According to PW91, smithsonite (ZnCO3) (R-3c) has an average electron effective mass of 0.72 m0.
At the HSE06@PBE level, hexagonal diamond Si (P63/mmc) shows a calculated band gap of 1.01 eV. When it is measured, the band gap is 1.2 eV (4-layer polytype, optical transmission).
According to PBEsol+D3, anti-Ruddlesden–Popper Ba₄As₂O (I4/mmm) (under biaxial strain of +0.8% in the (100) plane) has a cell volume per atom of 32.1 Å³/atom.
According to MS2, ordered PbS₀.₅Se₀.₅ (P3m1) has an average electron effective mass of 0.32 m0.